Calculated properties

We ran PET-OMat-S (machine-learned potential) on a two-dimensional crystal of GeBiSbTe4 and found that its lowest optical phonon at the zone centre (negative if imaginary) is 14.86 cm⁻¹. When smithsonite (zinc carbonate) [R-3c, rhombohedral] is calculated with mBJ, the hole mass (harmonic mean over directions) is 2.071 m_e. We ran PBEsol on tetragonal Mn6SiSnC2 [P4/mmm, tetragonal] (on the lattice of Mn6GaSnC2) and found that its net moment is 0.58 μB per atom. We ran AM05 on tetragonal La2FeScO6 [P4/mmm, tetragonal] (on the lattice of La2FeAlO6) and found that its density of states within about 0.2 eV of the Fermi level is 0.272 states/eV per atom, its spin polarisation near the Fermi level is -75.96 % and its largest spin moment on one atom is 1.851 μB. We ran PET-MAD-S 1.6+D3(BJ) (machine-learned potential) on a sheet of PtS2 (+2.4% biaxial strain in its plane) and found that its lowest optical phonon at the zone centre (negative if imaginary) is 281.9 cm⁻¹. When a sheet of SnGeSe4 is calculated with PBE, the ionization potential is 5.70 eV. When Al4P2AsSb [Cm] is calculated with PBEsol (remark: doubtful), the mean electronic relative permittivity is 9.652 and the long-wavelength refractive index (mean over directions) is 3.107. Experimentally, NaHF2 (R-3m) has a highest zone-centre phonon of 1500 cm⁻¹ (A2u, HF2 asymmetric stretch, broad band, vibrational and neutron spectroscopy). When rhombohedral sodium hydrogen difluoride [R-3m, rhombohedral] is calculated with PBE+D3(BJ) (remark: doubtful; without LO-TO splitting), the top optical phonon is 1659 cm⁻¹. When vacancy-ordered double perovskite potassium hexabromoplatinate (on the lattice of K2PtCl6) is calculated with PBE (remark: doubtful), the static permittivity is 8.4. We ran rev-vdW-DF2 on trigonal VZr2Se6 [P-3m1, trigonal] and found that its volume is 23.2 Å³ per atom. When cubic aluminium fluoride [Pm-3m, cubic] (-3% biaxial strain in the (001) plane, other dimensions held) is calculated with r2SCAN, the energy relative to the unstrained cell is 28.86 meV/atom and the mean in-plane stress, positive in tension is -13.48 GPa. We ran rev-vdW-DF2 on monoclinic BiMnSe3 [C2/m, monoclinic] and found that its mean distance from the Se site to its 2 nearest neighbours is 2.481 Å. When Pt2Pd2GeSi3 [Pm] (-3.6% uniaxial strain along [100]) is calculated with SCAN, the density of states within about 0.2 eV of the Fermi level is 0.267 states/eV per atom. We ran PET-OMAD-S (machine-learned potential) on orthorhombic SnGe [Pmna, orthorhombic] and found that its volume is 28.3 Å³ per atom. We ran PBE on monoclinic AuInO3 [C2/c, monoclinic] (-1% biaxial strain in the (010) plane) and found that its lattice constant a is 4.063 Å, its lattice constant b is 10.97 Å, its lattice constant c is 6.613 Å, its density is 8.503 g/cm³, its shortest distance from In to its first shell of neighbours is 2.167 Å and its longest distance from In to its first shell of neighbours is 2.376 Å. When tetragonal Li2PbAl [P4/mmm, tetragonal] is calculated with PBE, the shear modulus (Hill average) is 16.85 GPa, the Young's modulus (Hill average) is 43.30 GPa, the elastic constant C11 is 63.25 GPa, the elastic constant C12 is 3.21 GPa, the elastic constant C13 is 29.78 GPa and the elastic constant C33 is 57.16 GPa. When monoclinic InAlO3 [C2/m, monoclinic] is calculated with LDA, the mean electron mass is 0.27 electron masses. We ran r2SCAN+D4 on HInO2 [Pmn21] (-3.6% biaxial strain in the (001) plane) and found that its energy relative to the unstrained cell is 21.96 meV/atom and its mean in-plane stress, positive in tension is -9.841 GPa. We ran rev-vdW-DF2 on trigonal ZrSnSSe3 [P3m1, trigonal] and found that its mean electron mass is 0.41 electron masses. We ran GW (G₀W₀@PBE) on hexagonal CsRbMg2Cl6 [P-6m2, hexagonal] (-3% biaxial strain in the (0001) plane) and found that its calculated band gap is 7.72 eV. We ran PBE on hexagonal BaAg5 [P6/mmm, hexagonal] (on the lattice of BaSn5) and found that its calculated band gap is 0.00 eV. When orthorhombic HfTiSi4 [Amm2, orthorhombic] (-1.5% uniaxial strain along [001]) is calculated with PBE, the volume is 15.3 Å³ per atom. We ran PBEsol on tetragonal BST50 [I4mm, tetragonal] (+2% uniaxial strain along [100], other dimensions held) and found that its mean distance to the nearest neighbour is 2.090 Å, its shortest distance from Ba to its first shell of neighbours is 2.774 Å and its longest distance from Ba to its first shell of neighbours is 2.853 Å. We ran r2SCAN on trigonal TaNbWC3 [P3m1, trigonal] and found that its lattice constant a is 3.137 Å, its lattice constant c is 7.691 Å, its density is 12.51 g/cm³, its mean distance to the nearest neighbour is 2.206 Å, its shortest distance from Ta to its first shell of neighbours is 2.213 Å and its longest distance from Ta to its first shell of neighbours is 2.232 Å. We ran PBE+U on cubic Eu3La2Ir3Al2 [I213, cubic] and found that its energy of formation is -0.54 eV per atom. We ran PBEsol on monoclinic SiGe [Cm, monoclinic] (+1.2% uniaxial strain along [010]) and found that its longest distance from Ge to its first shell of neighbours is 2.460 Å and its mean transverse strain is -0.253 %. When Cs2PtBr6 (Fm-3m) is measured, the optical gap is 1.88 eV (powder). When vacancy-ordered double perovskite cesium hexabromoplatinate is calculated with PBE, the calculated band gap is 1.42 eV. When cubic Pt3Bi2Se2 [I213, cubic] (-2% uniaxial strain along [110]) is calculated with SevenNet-0 (machine-learned potential), the volume is 23.0 Å³ per atom. We ran PBEsol on rhombohedral SnSi3 [R3m, rhombohedral] (remark: without LO-TO splitting) and found that its top optical phonon is 465 cm⁻¹. When hexagonal boron nitride [P63/mmc, hexagonal] (+1% biaxial strain in the (0001) plane) is calculated with vdW-DF-cx, the energy relative to the unstrained cell is 5.676 meV/atom and the mean in-plane stress, positive in tension is 10.39 GPa. In experiments on LiI (Fm-3m), the density is 4.06 g/cm³ (activated scintillator). We ran r2SCAN on cubic lithium iodide [Fm-3m, cubic] and found that its density is 4.136 g/cm³. Experimentally, ThOSe (P4/nmm) has a Debye temperature of 368 K (PbFCl type, calorimetric, extrapolated to 0 K). When ThOSe [P4/nmm] is calculated with PBEsol, the elastic constant C33 is 167.2 GPa, the elastic constant C44 is 70.62 GPa, the Poisson's ratio (Hill average) is 0.282, the longitudinal speed of sound in a polycrystal is 4.756 km/s, the transverse speed of sound in a polycrystal is 2.621 km/s and the elastic Debye temperature is 328.2 K.